crystal; space group; functional; computed band gap [eV]; measured
SrIn2As2; P63/mmc, no. 194; r²SCAN+rVV10; 0.1; -
Ta2Ru4ZnSn; Fd-3m; HSE06; 0.4; -
Zn2Ga2O5; R3m, no. 160; HSE06; 3.0; -
CaAgTeF; P4/nmm, no. 129; r²SCAN; 1.8; -
Bi2CoMnO6; C2/c, no. 15; r²SCAN+U; 1.3; -
MgZn3S4; P-43m, no. 215; HSE06; 3.6; Zn0.75Mg0.25S (alloy, P63mc): band gap 3.95 eV (film, 300 K, optical transmission)
Y2Si2O7; Fd-3m; r²SCAN; 5.5; -
tetragonal SrBi2Ta2O9; -; HSE06; 3.6; SrBi2Ta2O9 (Cmc21): band gap 3.94 eV (photoconductivity)